Simulation summary

PBEsol run on AuBiTe2 (P3m1) finished: theoretical density = 7.741 g/cm^3, average nearest-neighbour interatomic distance = 2.802 angstrom, unit-cell parameter a = 4.582 angstrom, c-axis lattice parameter = 7.800 angstrom, Te-site bond distance averaged over the first neighbor shell = 2.865 angstrom
vdW-DF-cx run on Mg4ZnO5 (R-3m) finished: calculated energy band gap = 3.33 eV
PBEsol run on rock-salt titanium(III) nitride finished: bulk elastic modulus = 301 GPa [measured: bulk modulus 318 GPa (rock-salt)]
PBE+D3(BJ) run on Mo2S3Se (P3m1), +0.5% strain applied along the [11-20] axis finished: volume per atom = 17.9 Å^3/atom
PET-OMat-S (machine-learned potential) run on In2GaPAs2 (Cm) finished: volume per atom = 26.5 Å^3/atom
PBE+D3(BJ) run on GeO2 (I41/amd) finished: relative energy E_rel (reference: Ima2 structure) = -46.27 meV/atom
PBE+U run on Gd2Ru3Rh2B4 (Pbam) finished: maximum atom-resolved spin moment = 6.890 μ_B
WC run on Cu3Au-type TiPt3 finished: volume per atom = 14.9 Å^3/atom [measured: volume 14.80 Å³/atom (diffraction)]
PBE run on silver tetraiodobismuthate (AgBiI4) (Imma), under +4.5% shear between [100] and [001] finished: strain energy per atom = 1.030 meV/atom, shear stress = 0.172 GPa
LDA run on NaYAsBr (R3m), external pressure of 2 GPa finished: volume per atom = 24.0 Å^3/atom
GFN1-xTB (tight binding) run on TaW7 (P2/m), -1.5% strain applied along the [001] axis finished: volume per atom = 16.6 Å^3/atom
PBE run on Nb5O12 (C2) finished: shortest Nb nearest-neighbour distance = 1.836 angstrom, longest Nb–neighbour distance in the first coordination sphere = 2.167 angstrom
PBEsol run on tetragonal lead(II) titanate (P4mm), under biaxial strain of -3% in the (001) plane finished: total (electronic + ionic) dielectric constant = 34.7 [measured: unstrained PbTiO3 (P4mm): static permittivity 190 (298 K)]
PET-OMat-S (machine-learned potential) run on IrCo7 (P-6m2), ε_biax = +3% in the (0001) plane, all other strains zero finished: strain energy per atom = 29.15 meV/atom, mean in-plane stress (negative in compression) = 12.71 GPa
PBEsol run on TaNb2W4Al (P4/mmm) finished: mean density of states in a window of roughly ±0.2 eV centred on E_F = 0.855 states/eV per atom
vdW-DF-cx run on NiRhCo2 (P3m1) (remark: doubtful: it includes the strain energy of another functional's geometry) finished: formation energy per atom = 0.06 eV/atom